{"formula": "Th3P4-type Th₃Sb₄", "xc": "hybrid DFT (HSE06)", "atomic volume [Å3/atom]": 29.7, "experiment": "volume = 29.51 Å³/atom (diffraction)"}
{"formula": "RaNiO3", "sg": "P4mm", "xc": "DFT (r2SCAN)", "atomic volume [Å3/atom]": 13.4}
{"formula": "MgAl₈NO₁₃F₃", "sg": "#2", "xc": "r2SCAN+rVV10", "atomic volume [Å3/atom]": 9.1}
{"formula": "KICl₂ (potassium dichloroiodate)", "sg": "#62", "xc": "r2SCAN+rVV10", "atomic volume [Å3/atom]": 30.3, "experiment": "KICl2 (P21/c): volume = 33.47 Å³/atom (diffraction)"}
{"formula": "NaVMoO₆", "sg": "#1", "xc": "r2SCAN+rVV10", "atomic volume [Å3/atom]": 12.0}
{"formula": "GaN (gallium nitride)", "sg": "#136", "xc": "DFT (r2SCAN)", "atomic volume [Å3/atom]": 11.9, "experiment": "GaN (P63mc): volume = 11.52 Å³/atom (diffraction)"}
{"formula": "WRuOs₆", "sg": "#187", "xc": "DFT (r2SCAN)", "atomic volume [Å3/atom]": 14.2}
{"formula": "Ge3As2P", "sg": "C2/m", "xc": "rev-vdW-DF2", "atomic volume [Å3/atom]": 22.8}
{"formula": "InSn₄Sb₇", "sg": "#164", "xc": "r2SCAN+rVV10", "atomic volume [Å3/atom]": 28.5}
{"formula": "simple cubic bismuth", "xc": "r2SCAN+rVV10", "atomic volume [Å3/atom]": 33.8, "experiment": "Bi (R-3m): volume = 35.38 Å³/atom (diffraction)"}
{"formula": "BaPtP₂O₇", "sg": "#15", "xc": "r2SCAN+rVV10", "atomic volume [Å3/atom]": 14.2}
{"formula": "hexagonal lithium peroxide", "sg": "#194", "xc": "rev-vdW-DF2", "atomic volume [Å3/atom]": 8.1, "experiment": "volume = 8.37 Å³/atom (diffraction)"}